Simulation summary

| Compound | Space group | System | Method | Volume [Å³ per atom] | measured |
|---|---|---|---|---|---|
| Ga$_{2}$AlZn$_{3}$Y$_{6}$ | Immm, orthorhombic | - | r2SCAN+D3(BJ)-ATM | 22.5 | - |
| AlFe$_{2}$Zr$_{2}$ | Immm, orthorhombic | +1.5% uniaxial strain along [100] | EAM (force field) | 16.7 | - |
| trigonal potassium hexafluorobismuthate | P312, #149 | - | HISS | 20.8 | KBiF6 (P-4c2): volume = 17.33 Å³/atom (diffraction) |
| Cu2Ni2AsP | P4mm | - | GGA-PBEsol | 12.4 | - |
| GeSi$_{2}$ | Imma, orthorhombic | -1% biaxial strain in the (001) plane | r2SCAN meta-GGA | 20.6 | - |
| In$_{2}$Ru | Fddd, orthorhombic | at 3 GPa | mBEEF | 17.7 | - |
| ordered AlAs$_{0.8}$Sb$_{0.2}$ | R3m, rhombohedral | - | PET-MAD-S 1.6 (machine-learned potential) | 24.2 | - |
| InAgTiMg | P4mm, tetragonal | - | HSEsol | 18.5 | - |
| B2 FeCo | Pm$\bar{3}$m, cubic | - | r2SCAN+rVV10 | 11.3 | volume = 11.66 Å³/atom (diffraction) |
| ordered SnS$_{0.25}$Se$_{0.5}$Te$_{0.25}$ | Cmmm, orthorhombic | - | DFT-LDA | 26.1 | - |
| Nb3Ru | Fm-3m | at 5 GPa | AM05 | 16.0 | - |
| SrCa2NAs | P4/mmm | - | HSE06 hybrid DFT | 23.0 | - |
| AlGaNP | P3m1, trigonal | +1.5% uniaxial strain along [0001] | SCAN+rVV10 | 15.5 | - |
| MgBa | Pm$\bar{3}$m, cubic | - | HSE06 hybrid DFT | 41.8 | - |
| wurtzite CdO | P63mc | - | r2SCAN meta-GGA | 16.2 | CdO (Fm-3m): volume = 12.94 Å³/atom (diffraction) |
| AlRu$_{2}$Hf | R$\bar{3}$m, rhombohedral | - | r2SCAN meta-GGA | 15.1 | - |